ZrRuTe (F-43m) / HSE06 hybrid DFT / calculated minimum direct energy gap: 1.913 eV / arithmetic mean of the Voigt and Reuss shear moduli: 73.03 GPa / modulus of elasticity (Hill average): 190.1 GPa / single-crystal elastic constant C11: 262.8 GPa / single-crystal elastic constant C12: 108.2 GPa / single-crystal elastic constant C44: 70.30 GPa
Cd₂Zn₃STe₄ (R3m) / HSE06 hybrid DFT / calculated minimum direct energy gap: 1.058 eV / directionally averaged hole effective mass (harmonic mean): 0.276 m_e
SnGeO₄ (I4̄m2), at 15 GPa / PBEsol+D3(BJ) / calculated minimum direct energy gap: 2.507 eV
Ag2HgSiS4 (I-42m) / HISS / calculated minimum direct energy gap: 2.164 eV
BaS3 (P-421m), on the lattice of BaSe3 / HSE06 hybrid DFT / calculated minimum direct energy gap: 2.384 eV; vs experiment: BaS3 (P-421m): optical gap 2.6 eV (give or take 0.1, at room temperature, from a Tauc plot of transmittance, on a polycrystalline film)
InAl₂P₃ (Imm2), at 2 GPa / r2SCAN meta-GGA / calculated minimum direct energy gap: 1.920 eV
BeCdSeTe (Pmm2) / HSE06 hybrid DFT / calculated minimum direct energy gap: 1.843 eV
KNaBa2Br6 (R3), -1.5% biaxial strain in the (0001) plane / r2SCAN+SOC / calculated minimum direct energy gap: 5.095 eV
Si₆CSn₂Ge₃ (C2), -0.8% biaxial strain in the (001) plane / HSE06 hybrid DFT / calculated minimum direct energy gap: 0.487 eV
Sn3GeO8 (P-4m2), at 5 GPa / DFT (PBEsol) / calculated minimum direct energy gap: 1.868 eV
Tl₂H₂I₃Br (Fmm2), +1% biaxial strain in the (001) plane / DFT-LDA / calculated minimum direct energy gap: 1.298 eV
Al₄P₂AsSb (Amm2), -0.75% biaxial strain in the (001) plane / DFT-LDA / calculated minimum direct energy gap: 0.563 eV